First-principles data

## NbMo3S8 (Cm)
rVV10 results
volume per atom: 18.7 Å^3/atom

## AgAuTa (110) (P4/nmm), thickness t = 8.1 Å
PBEsol results
workfunction: 4.57 eV

## Al2CTi6 (111) (Fm-3m), thickness t = 14.1 Å
LDA results
density of electronic states g(E) within roughly 0.2 eV on either side of the Fermi level: 1.511 states/eV per atom
maximum atom-resolved spin moment: 0.000 μB

## Cu2LaY (Fm-3m), Co_{Cu} defect, 1 of 16 replaced
r2SCAN results
density of electronic states g(E) within roughly 0.4 eV on either side of the Fermi level: 0.754 states/eV per atom

## CdHgTe2 (P21/c), sheet, 2 layers
HSE06+D3(BJ) results
ionization potential: 5.72 eV

## GeS2 (I-42d), Fe substituting for Ge, 1 in 16
r2SCAN results
ΔE_sub: 1.08 eV

## GeIn3Sr2Zn4 (C222)
v2-sregTM results
density of electronic states g(E) within roughly 0.4 eV on either side of the Fermi level: 0.361 states/eV per atom

## Li4SrBi2 (R-3m), (11-20) surface, 4.8 Å film
HSE12+SOC results
ionization potential: 3.39 eV

## SrMg5Te2Se4 (C2)
PBEsol results
m_h* (harmonic average over directions): 0.341 m0
ΔH_mix relative to SrMg5Te6 (C2/m) and SrMg5Se6 (C2/m): 22.79 meV/atom

## Pt2NiCuAl2 (R3m), neutral H interstitial, 24-atom cell
optB86b-vdW results
density of electronic states g(E) within roughly 0.4 eV on either side of the Fermi level: 0.533 states/eV per atom

## NbWMoCu (F-43m), Co substituting for Cu, 1 in 8
PBEsol results
remark: doubtful: the moment doesn't fit the electron count, so bands are partly filled on this k-mesh
net magnetic moment of the simulation cell (spin only): 1.111 μB
maximum atom-resolved spin moment: 1.081 μB

## Al4NiSi2Y2 (I4/mmm)
TM results
density of electronic states g(E) within roughly 0.4 eV on either side of the Fermi level: 0.333 states/eV per atom

## Si2Ta2W (101) (P4/mbm), thickness t = 12.4 Å
r2SCAN results
mean distance to the closest neighbouring atom: 2.482 Å
distance between the top and bottom atomic planes of the slab: 11.86 Å
minimum atomic pair distance r_min: 2.369 Å

## In2S4Te (I4/m), neutral Vac_{S} defect, calculated in a cell of 28 atoms
vdW-DF2 results
calculated largest E_g near the Fermi energy: 1.221 eV
calculated ε(lowest unoccupied) − ε(highest occupied): 1.221 eV

## Ga2Al3N5 (C2/m)
LDA results
calculated largest E_g near the Fermi energy: 2.163 eV
calculated ε(lowest unoccupied) − ε(highest occupied): 2.163 eV
measured: Al0.6Ga0.4N (alloy, wurtzite, P63mc): band gap 4.72 eV (film, 295 K, optical transmission)

## I6KMnSb (11-20) (P312), thickness t = 15.1 Å
LDA results
ionization potential: 6.06 eV

## Ni2Si4Ti3 (001) (C2/m), thickness t = 6.8 Å
r2SCAN results
workfunction: 4.07 eV

## SbZnZr4 (101) (P4/mcc), thickness t = 6.5 Å
SG4 results
remark: doubtful: it includes the strain energy of another functional's geometry
surface energy per unit area: 1.72 J/m^2

## Nb3B2 (P4/mbm), Au substituting for Nb (6-fold site), 1 in 18
r2SCAN results
ΔE_sub: 4.05 eV

## Ba2Pt2In (C2/c)
MACE-MPA-0 (machine-learned potential) results
volume per atom: 28.7 Å^3/atom

## Mn5FeGe3 (P63/mcm), neutral Ge vacancy, 36-atom cell, from the pure elements
SCAN+rVV10 results
remark: doubtful: it includes the strain energy of another functional's geometry
E_f: 1.23 eV

## Th2Fe17H3 (R-3m), Ta substituting for Th, 1 in 4
PET-OMat-S (machine-learned potential) results
ΔE_sub: 1.77 eV

## BiInO4 (100) (Cmmm), thickness t = 10.2 Å
PBEsol results
surface energy per unit area: 1.35 J/m^2

## CdIn11Sc2Y2 (Cm), near configuration
r2SCAN+SOC results
density of electronic states g(E) within roughly 0.4 eV on either side of the Fermi level: 0.399 states/eV per atom

## Ruddlesden-Popper O4Sr2Ti (001), thickness t = 6.3 Å
SevenNet-l3i5 (machine-learned potential) results
surface energy per unit area: 0.68 J/m^2

## GaTi3 (001) (Pmmn), thickness t = 10.2 Å
PET-OMat-S (machine-learned potential) results
surface energy per unit area: 1.66 J/m^2

## Ce2InPd2 (100) (P4/mbm), thickness t = 3.8 Å
PBEsol+SOC results
workfunction: 2.73 eV

## Ga3N2P (100) (Imm2), thickness t = 5.1 Å
HSE06 results
ionization potential: 5.93 eV

## Cd2OS (Cmc2_1)
PBEsol results
density of electronic states g(E) within roughly 0.2 eV on either side of the Fermi level: 0.043 states/eV per atom

## F5LaMn (C2/c), neutral Vac_{F} defect (next to 1 La and 1 Mn), calculated in a cell of 28 atoms
HSE06 results
remark: not the ground state
average outward breathing displacement of the defect's nearest neighbours: -0.092 Å
largest displacement magnitude among host-lattice atoms: 0.136 Å

## Al2CuGaHf3Rh2 (010) (Amm2), thickness t = 12.4 Å
LDA results
remark: doubtful: it includes the strain energy of another functional's geometry
surface energy per unit area: 2.60 J/m^2

## HfTaSSe3 (P3m1), neutral S vacancy, 24-atom cell, from the pure elements
mBEEF results
remark: doubtful: it includes the strain energy of another functional's geometry
E_f: 1.89 eV